Calculated properties

We ran HSE on a 2D form of PbB2O3F2 (P31m) (1-layer) (remark: doubtful) and found that its IP is 12.20 eV.

When the neutral gallium vacancy (3-fold site) in Ba2Sr3InGa5 (P-6m2) (33-atom host supercell, chemical potentials taken from the elemental phases) is calculated with GGA-PBEsol, the E_f is 1.40 eV.

We ran r²SCAN on a neutral nickel antisite on the copper site (next to 8 Al, 3 Cu and 3 Ni) in CoNi2Cu3Al6 (Cmmm) (24-atom host supercell, chemical potentials taken from the elemental phases) and found that its E_f is -0.84 eV.

Experiment gives SnO2 (rutile, P42/mnm) an ionisation energy of 8.5 eV. When the (101) facet of cassiterite (stannic oxide) (film 5.3 angstroms in thickness) is calculated with HSE12, the IP is 8.76 eV.

We ran HSE12s on the (001) facet of AuBiTe (P2_13) (film 3.4 angstroms in thickness) (remark: doubtful: it includes the strain energy of another functional's geometry) and found that its E_surf is 0.13 J m⁻².

We ran r²SCAN+SOC on zirconium incorporated on the tungsten sublattice in TiTa6W (Pm-3) (1 out of 4) and found that its substitution energy E_sub is 0.65 eV.

We ran r²SCAN+rVV10 on lead incorporated on the germanium sublattice in LT-TiPtGe (1 out of 8) and found that its substitution energy E_sub is 1.37 eV.

We ran r²SCAN on a neutral native palladium interstitial in Pd3Zn2O8 (C2/m) (26-atom host supercell) and found that its calculated widest gap in the density of states around EF is 0.353 eV and its calculated highest occupied to lowest unoccupied eigenvalue gap is 0.000 eV.

When the neutral platinum vacancy (next to 4 Pt and 8 Ti) in Ti5Pt3 (Cmmm) (Pt-rich limit, 32-atom supercell) is calculated with r²SCAN+SOC (remark: doubtful: it includes the strain energy of another functional's geometry), the E_f is 3.33 eV.

We ran r²SCAN on the (100) surface of Rb2CuAuCl2Br4 (I4/mmm) (7.4 Å film) and found that its calculated minimum vertical band gap is 1.171 eV.

When BaSrRu2Te2O12 (C2) is calculated with r²SCAN+rVV10, the cell volume per atom is 14.6 A^3/atom.

We ran HSEsol on the (110) facet of Sc2Au3Ag (P4mm) (film 9.9 angstroms in thickness) (remark: doubtful: it includes the strain energy of another functional's geometry) and found that its E_surf is 1.36 J m⁻².

When MgNi2 (Fd-3m) is calculated with PBEsol+DMFT, the largest local d moment surviving at long times in the paramagnet is 0.124 Bohr magnetons and the largest instantaneous d-shell moment m_inst is 0.963 Bohr magnetons.

We ran r²SCAN on the (11-20) facet of SrCa2Mg2Ga2 (R-3m) (film 4.8 angstroms in thickness) and found that its work function φ is 2.95 eV.

When Cr2PdTe6 (P-31m) is calculated with HSE (remark: doubtful: it includes the strain energy of another functional's geometry), the E_f is -0.37 eV/atom.

When Y2S2Se (Immm) is calculated with SevenNet-l3i5 (machine-learned potential), the E_f is -2.03 eV/atom.

We ran MACE-MPA-0 (machine-learned potential) on CsInBr2 (C2/c) (remark: doubtful: it relaxed to a cell whose proportions differ from the given one's by over 8%) and found that its bulk elastic modulus is 8 GPa.

When hafnium incorporated on the niobium sublattice in MAX-phase niobium gallium carbide (1 out of 16) is calculated with r²SCAN, the DOS within ~0.4 eV of EF is 0.383 states/eV per atom.

We ran PET-OMAD-S (machine-learned potential) on Au5Ag2Cu (I4/mmm) and found that its cell volume per atom is 16.2 A^3/atom.

We ran vdW-DF-cx on AgCu2Al4 (R-3m) and found that its DOS within ~0.4 eV of EF is 0.293 states/eV per atom.

When the (11-20) facet of Co2Ag2Cu (R3m) (film 5.3 angstroms in thickness) is calculated with GGA-PBEsol (remark: doubtful), the degree of spin polarisation around EF is -62.78 %.

We ran PET-MAD-S 1.6 (machine-learned potential) on CaRuCuSi2 (I-4m2) and found that its cell volume per atom is 16.2 A^3/atom.

When ZrV3Mo2N6 (P3m1) is calculated with LDA (remark: doubtful: it includes the strain energy of another functional's geometry), the E_f is -1.25 eV/atom.

When a neutral magnesium antisite on the gallium site in MgPdGa (P-6m2) (36-atom host supercell, chemical potentials taken from the elemental phases) is calculated with GGA-PBEsol, the E_f is 0.36 eV.

We ran WC on the (110) surface of Co2Ni3 (I4/mmm) (3.4 Å film) and found that its DOS within ~0.2 eV of EF is 1.446 states/eV per atom, its degree of spin polarisation around EF is -76.92 % and its highest spin moment of any atom is 1.851 Bohr magnetons.

When a neutral aluminum antisite on the copper site (site 2 of 8) in RuCu8Al3 (P3m1) (36-atom host supercell) is calculated with r²SCAN+SOC, the DOS within ~0.4 eV of EF is 0.371 states/eV per atom.

When HfSn2S3Se3 (R3) is calculated with rVV10, the electron band mass is 0.50 mₑ.

When the (100) facet of MgCoB (P4/nmm) (film 10.5 angstroms in thickness) is calculated with r²SCAN, the ⟨dNN⟩ is 2.175 Å, the slab thickness d between the centres of the outermost atoms is 8.806 Å and the separation of the closest pair of atoms is 1.924 Å.

We ran SCAN+rVV10 on the neutral copper vacancy (site 2 of 2) in SrNiCu2 (R3m) (32-atom host supercell, chemical potentials taken from the elemental phases) (remark: doubtful: it includes the strain energy of another functional's geometry) and found that its E_f is 1.03 eV.

We ran OFR2 on cadmium incorporated on the gallium sublattice in Ba2Pt5Ga4 (Fmmm) (1 out of 12) (remark: doubtful: it includes the strain energy of another functional's geometry) and found that its substitution energy E_sub is 0.81 eV.

When In3GaSbAs3 (Pm) is calculated with GGA-PBEsol, the E_f is -0.09 eV/atom.

We ran vdW-DF3-opt2 on a neutral lithium interstitial in Mg2CdHgTe4 (Amm2) (32-atom host supercell, chemical potentials taken from the elemental phases) (remark: doubtful: it includes the strain energy of another functional's geometry) and found that its E_f is -0.35 eV.